How well do first-principles methods describe SmCoO3 perovskite?

Volume
- lab: 10.59 Å³/atom (diffraction)
- calculated, DFT-PBE: 10.88 Å³/atom
- calculated, r2SCAN+U: 10.58 Å³/atom
- calculated, DFT-r2SCAN: 10.56 Å³/atom

Density
- lab: 8.04 g/cm³ (perovskite, from unit-cell volume)
- calculated, DFT-r2SCAN: 8.09 g/cm³
- calculated, r2SCAN+U: 8.08 g/cm³
- calculated, DFT-PBE: 7.85 g/cm³